Simulation summary

- Y3CuZn2 (space group P4/mmm), (101)-oriented surface, thickness t = 9.9 Å: HISS DOS near EF (about ±0.2 eV) 0.639 states/eV per atom
- HfAuAg (space group P4/nmm), Ni substitutional on Au (Ni(Au)), 1/8 substitution: hybrid DFT (HSE06) DOS near EF (about ±0.4 eV) 0.348 states/eV per atom
- VNi2Ge, (010) film, about 8 Å thick (on the ordered crystal's own axes), with Pd for the outermost Ni: hybrid DFT (HSE06) DOS near EF (about ±0.2 eV) 0.398 states/eV per atom
- Ag2Cr2SiS6 (space group C2/m): MS1 (remark: not the ground state) directionally averaged hole effective mass (harmonic mean) 1.041 m_0, largest single-site spin moment (m_max) 2.913 μB
- RbIn5S8 (space group C2/m), I substituting for S (site 4 of 4), 1 in 16: DFT (r2SCAN) length of lattice vector a 19.61 Å, b-axis lattice constant 3.881 Å, lattice parameter c 9.709 Å, average distance from the dopant site to its 3 nearest neighbors 3.089 Å, volumetric strain based on volume per atom 4.844 %
- magnesium metasilicate post-perovskite (space group Cmcm): DFT (r2SCAN) volume 8.1 Å³/atom; vs experimental value: MgSiO3 (Pbca): volume = 10.42 Å³/atom (diffraction)
- GdPt2Ge2 (space group P4/nmm), (100)-oriented surface, thickness t = 6.4 Å: hybrid DFT (HSE06) (remark: doubtful: it includes the strain energy of another functional's geometry) surface energy per unit area 1.22 J m⁻²
- Ba6Ga5O (space group R-3c), neutral Ba vacancy (V(Ba)), 24-site supercell: r2SCAN+SOC (remark: doubtful: the average over energy may be far from the value at the Fermi level itself, and can even change the other way) DOS near EF (about ±0.4 eV) 0.425 states/eV per atom
- Nb3CN2 (space group R32), neutral Nb vacancy (site 1 of 2), 48-atom cell, from the pure elements: DFT (r2SCAN) formation enthalpy 3.45 eV
- Hf3Zr6N (space group Cmc21), C substitutional on N (C(N)), 1/4 substitution: SevenNet-l3i5 (machine-learned potential) energy of substitution 1.70 eV
- Au5Cu3Sn8 (space group P3m1): DFT (r2SCAN) length of lattice vector a 4.284 Å, lattice parameter c 21.41 Å
- NbVB (space group I4/mmm), neutral N interstitial defect (N(i)), supercell size: 30 atoms, reference: pure elements: DFT (PBEsol) formation enthalpy 0.65 eV
- Y3Au2Ga (space group P4/mmm), neutral Y interstitial, 24-atom cell: r2SCAN+SOC DOS near EF (about ±0.4 eV) 0.546 states/eV per atom
- Au8Sn (space group I4/mmm), (100) surface, 8.8 Å film: DFT-LDA calculated energy gap 0.00 eV
- HfZr2Ti5N8 (space group R3m), O substituting for N (site 6 of 8), 4.17% O: hybrid DFT (HSE06) DOS near EF (about ±0.4 eV) 0.306 states/eV per atom
- WNbS4 (space group P-6m2), Re substitutional on Nb (Re(Nb)), 1/4 substitution: DFT (PBEsol) DOS near EF (about ±0.4 eV) 0.189 states/eV per atom